At the PET-OMat-S (machine-learned potential) level, Bi at the In position (Bi_In) in wurtzite indium mononitride [P63mc, hexagonal] (substituted fraction x = 1/18) shows a substitution energy of 1.88 eV.
According to DFT-PBEsol, the (100) facet of LaPdZn2Si [Imm2, orthorhombic] (8.5 Å thick) has a calculated band-gap energy of 0.00 eV.
According to DFT-PBEsol, the (010) surface of Ti3Cu2Al4 [C2/m] (4.2 Å film) has an E_vac − E_F of 4.52 eV.
At the DFT-r2SCAN level, a neutral F vacancy (site 5 of 6) in BaVSnF6 [P1] (27-atom cell) shows a cell spin magnetic moment of 8 Bohr magnetons and a maximum spin magnetic moment on a single atom of 2.391 Bohr magnetons.
According to MS0, neutral In on the Ba site (In_Ba) in BaZnIn3 [I4mm, tetragonal] (25-atom host supercell) has an electronic density of states near the Fermi level (within about 0.4 eV) of 0.382 states/eV per atom.
At the MS-B86bl level, Y2Ni2Si [C2/m, monoclinic] shows an electronic density of states near the Fermi level (within about 0.4 eV) of 0.671 states/eV per atom.
According to DFT-PBEsol, a neutral As vacancy (V_As) (site 4 of 4) in Ga2AlBAs4 [Cm, monoclinic] (48-atom host supercell) has a calculated energy of the lowest unoccupied state relative to the highest occupied state of 0.000 eV.
At the DFT-r2SCAN level, Sc at the Hf position (Sc_Hf) in HfTiTe4 [Imma, orthorhombic] (substituted fraction x = 1/4) shows an a of 7.910 Å, a unit cell dimension b of 8.122 Å, a c of 11.35 Å, an average distance from the impurity site to the 6 nearest atoms of 2.907 Å and a ΔV_atom/V_atom of 0.205 %.
According to MACE-MPA-0 (machine-learned potential), CoPt5Cu4 [P4/mmm, tetragonal] (remark: without LO-TO splitting) has a highest-frequency Γ mode without LO–TO splitting of 218 1/cm.
According to rSCAN, the (111) facet of alpha′-Ag3In [Pm-3m, cubic] (9.6 Å thick) (remark: doubtful: it includes the strain energy of another functional's geometry) has a γ_surf of 0.71 J/m^2.
At the optB88-vdW level, a neutral interstitial C atom (C_i) in Ba8Bi5Te [I-4, tetragonal] (28 atoms per supercell, pure elements as reference) (remark: doubtful: it includes the strain energy of another functional's geometry) shows a defect formation energy of 3.43 eV.
According to r2SCAN+SOC, the (101) facet of AgIn8 [I4/mmm, tetragonal] (8.2 Å thick) (remark: doubtful) has an electronic density of states near the Fermi level (within about 0.2 eV) of 0.303 states/eV per atom.
At the HISS level, the (10-10) facet of magnesium carbodiimide [R-3m, rhombohedral] (7.5 Å thick) shows an E_vac − E_CBM of 3.49 eV.
According to DFT-HSE06, Fe5Co6Si [Immm, orthorhombic] (remark: doubtful: it includes the strain energy of another functional's geometry) has a ΔH_f of -0.44 eV/atom.
According to DFT-r2SCAN, Hg at the Ga position (Hg_Ga) in In3Ga2Te5 [C2/m, monoclinic] (substituted fraction x = 1/6) has an electronic density of states near the Fermi level (within about 0.4 eV) of 0.370 states/eV per atom.
According to PET-OMat-S (machine-learned potential), Sc4Hf5ZrCo4 [P1] has a Hill shear modulus of 33.49 GPa, a Young's modulus E in the Hill approximation of 89.42 GPa, a highest zone-center phonon frequency of the computed cell of 199.5 1/cm, a mixing energy relative to Sc2Zr3Co2 and Sc2Hf3Co2 in the C2/m structure of 1.582 meV atom⁻¹, a Poisson's ratio (Hill) of 0.335 and a longitudinal sound velocity v_l (polycrystalline) of 3.964 km s⁻¹.
According to r2SCAN-L, Pb at the Nb position (Pb_Nb) (5-fold site) in BaNb4O6 [P4/mmm, tetragonal] (6.25% Pb substitution) has an electronic density of states near the Fermi level (within about 0.4 eV) of 0.239 states/eV per atom.
At the DFT-r2SCAN level, orthorhombic distrontium silicide shows an a of 8.134 Å, a unit cell dimension b of 5.148 Å and a c of 9.583 Å. In the lab, it shows a = 8.11, b = 5.15, c = 9.54 Å (diffraction, on the paper's own axes).
At the HISS level, the (11-20) facet of Ca2H3Br [P-3m1, trigonal] (11.6 Å thick) (remark: doubtful: it includes the strain energy of another functional's geometry) shows a γ_surf of 0.52 J/m^2.
At the r2SCAN+D3(BJ)-ATM level, the (100) facet of AgSbS [Pnma, orthorhombic] (12.3 Å thick) shows a calculated band-gap energy of 0.46 eV.
According to DFT-PBEsol, CdZn3STe3 [Pmm2, orthorhombic] has a direction-averaged hole mass m_h (harmonic mean) of 0.190 mₑ.
According to BLYP, the (11-20) facet of RuNi2Cu [R3m, rhombohedral] (5.1 Å thick) (remark: doubtful: it includes the strain energy of another functional's geometry) has a γ_surf of 1.79 J/m^2.
At the DFT-r2SCAN level, As at the P position (As_P) in PdWP2 [P63/mmc, hexagonal] (substituted fraction x = 1/16) shows a substitution energy of 0.58 eV.
At the DD-RSH-CAM level, Sn at the As position (Sn_As) in NaH4AsO5 [P21/m, monoclinic] (substituted fraction x = 1/4) (remark: doubtful) shows a calculated widest band gap in the vicinity of the Fermi level of 7.320 eV.